First-principles data

When ScPd (space group Pm-3m) is calculated with LDA, the density of states within about 0.4 eV of the Fermi level is 0.730 states/eV per atom.
When Fe2Co2Ni3Pd3 (space group Pc) (superlattice period 2 + 2) is calculated with EAM (force field), the bulk modulus is 154 GPa.
We ran HSE06 on Sr2Pd4ZnGe3 (space group P-4m2) and found that its volume is 19.8 Å³ per atom.
When ordered Mg0.5Zn0.25Cd0.25S0.25Se0.75 (space group Cm) (superlattice period 1 + 1) is calculated with PBEsol+D3(BJ) (remark: doubtful: it includes the strain energy of another functional's geometry), the energy of formation is -0.91 eV per atom.
When ScGaInAlN4 (space group Pm) (1 + 1 superlattice) is calculated with GAM, the median energy of the optical transitions is 5.953 eV.
When ordered Na2Si0.5Ge0.5O3 (space group Cm) (superlattice period 1 + 1) is calculated with PBEsol, the hole mass (harmonic mean over directions) is 3.692 m_e.
When ordered CuAl0.5Ga0.5O2 (space group P-3m1) (superlattice period 1 + 1) is calculated with MACE-MPA-0 (machine-learned potential), the bulk modulus is 151 GPa.
When TiFe4Zn (space group F-43m) is calculated with PBEsol (remark: doubtful), the density of states within about 0.4 eV of the Fermi level is 0.794 states/eV per atom, the spin polarisation near the Fermi level is 1.78 % and the largest spin moment on one atom is 1.589 μB.
In experiments on ScVO4 (I41/amd), the optical gap is 3.49 eV (77 K, lowest band of the luminescence excitation spectrum). When zircon-type scandium vanadate is calculated with HSE06, the theoretical band gap is 4.23 eV.
We ran GLLB-SC on CdHgMg4S2Te3Se (space group Cm) (1 + 1 superlattice) and found that its mean electron mass is 0.16 electron masses.
When CoNi3Al2 (space group Cm) is calculated with PBEsol, the energy of formation is -0.34 eV per atom.
We ran LDA (VWN) on BaCo3Pb2 (space group P6/mmm) (remark: doubtful) and found that its net moment is 0.07 μB per atom.
When L1₂-ordered Pt3Ag is calculated with WC, the density of states within about 0.4 eV of the Fermi level is 0.906 states/eV per atom.
When Sc2Ni8ZnAu (space group P-4m2) (2 + 2 superlattice) is calculated with r2SCAN, the volume is 12.7 Å³ per atom.
When TiMo (space group Pmmm) (superlattice period 1 + 1) is calculated with r2SCAN, the density is 7.378 g/cm³, the mean distance to the nearest neighbour is 2.577 Å, the lattice constant a is 2.577 Å, the lattice constant b is 4.603 Å, the lattice constant c is 8.186 Å and the mean distance from Ti to its 11 nearest neighbours is 2.855 Å.
When AgScS2 (space group I-42d) is calculated with PET-MAD-S 1.6 (machine-learned potential), the elastic constant C44 is 9.80 GPa, the highest zone-centre vibration of the computed cell is 344.1 cm⁻¹, the Poisson's ratio (Hill average) is 0.437, the longitudinal speed of sound in a polycrystal is 4.208 km/s, the transverse speed of sound in a polycrystal is 1.409 km/s and the elastic Debye temperature is 165.0 K.
When NaInSe2 (space group R-3m) is calculated with TASK, the theoretical band gap is 2.23 eV.
In experiments on ZnTe (F-43m), the band gap is 2.26 eV. We ran LDA on rock-salt zinc telluride (space group Fm-3m) and found that its theoretical band gap is 0.00 eV.
When SrPt2SnSi (space group P4/nmm) is calculated with MN15-L (remark: doubtful: the cells may differ in a second way, such as a distortion that only some of them made, so their differences needn't come from the stated change), the density of states within about 0.4 eV of the Fermi level is 0.414 states/eV per atom.
We ran HSE06 on ordered ZnGa0.5Al0.5 (space group C2/m) and found that its volume is 16.2 Å³ per atom.
We ran PET-OMat-S (machine-learned potential) on CoPdPt6Si2Ge2 (space group P1) (2 + 2 superlattice) and found that its volume is 15.1 Å³ per atom.
When SrNiRuSi2 (space group I-4m2) is calculated with r2SCAN, the energy of formation is -0.65 eV per atom.
In experiments on SrTiO3 (Pm-3m), the volume is 11.85 Å³/atom (diffraction). When cubic strontium titanate (space group Pm-3m) is calculated with PBEsol, the volume is 11.9 Å³ per atom.
When Sr2Ni4GaGe (space group P2_1/m) (superlattice period 2 + 2) is calculated with PBEsol (remark: doubtful: the average over energy may be far from the value at the Fermi level itself, and can even change the other way), the density of states within about 0.4 eV of the Fermi level is 0.490 states/eV per atom.
Experimentally, VPd2 (Immm) has a volume of 14.18 Å³/atom (diffraction). When VPd2 (space group Immm) is calculated with PBEsol, the volume is 13.8 Å³ per atom.
When ZrNi2SiGe (space group P4/mmm) (2 + 2 superlattice) is calculated with SevenNet-l3i5 (machine-learned potential), the energy of formation is -0.70 eV per atom.
When Pt4CuAl3 (space group Pmmm) is calculated with PBEsol, the volume is 14.0 Å³ per atom.
When FeRuP2 (space group Imm2) is calculated with HSE06 (remark: doubtful: it relaxed to a cell whose proportions differ from the given one's by over 8%), the energy of formation is -0.09 eV per atom.
We ran r2SCAN on BaNiPdGa (space group P2/m) (1 + 1 superlattice) and found that its volume is 22.4 Å³ per atom.
We ran PET-OMAD-S (machine-learned potential) on Mg2RuCu (space group P4/mmm) and found that its energy of formation is 0.02 eV per atom.
When a sheet of SiP is calculated with HSE06+BSE, the binding energy of the lowest direct exciton is 0.569 eV and the energy of the lowest bright exciton is 2.393 eV.
Measurements on InP (F-43m) find a volume of 25.03 Å³/atom (diffraction). When wurtzite indium phosphide (space group P6_3mc) is calculated with GFN1-xTB (tight binding), the volume is 26.7 Å³ per atom.